Calculated properties

compound & space group & system & theory & remark & magnetization M [μ_B/atom] & expt. \\
\hline
spinel CdCr2S4 & Fd-3m & +1% biaxial strain in the (001) plane & PBE & - & 0.9 & unstrained CdCr2S4 (Fd-3m): saturation moment per atom = 0.8286 μB (single crystal, 4.5 K, SQUID magnetometry at 1 T) \\
MgTi$_2$Co$_2$ intermetallic & #127 & - & PBE & - & 0.0 & - \\
cesium iron fluoride (Cs$_3$Fe$_2$F$_9$) & #194 & - & r2SCAN & - & 0.7 & - \\
WReS$_2$Se$_2$ & #187 & - & PBE & - & 0.0 & - \\
Fe$_5$Co$_4$Ni intermetallic & #123 & +1% biaxial (001) strain at constant perpendicular cell length & PBEsol & - & 2.1 & unstrained Fe5Co4Ni (alloy, Im-3m): saturation moment per atom = 2.126 μB (300 K, VSM saturation at room temperature) \\
manganese tin nitride (Mn$_3$SnN) & #166 & (0001) biaxial strain, ε = +0.8% & LDA & - & 0.0 & unstrained Mn3SnN (perovskite, Pm-3m): saturation moment per atom = 0.396 μB (ferromagnetic, per Mn atom) \\
titanium chromium niobium oxide (TiCr$_2$NbO$_8$) & #65 & under 4 GPa pressure & revPBE & - & 0.4 & - \\
FeIr$_2$Ni intermetallic & #123 & - & RPBE & not the ground state; doubtful & 0.5 & - \\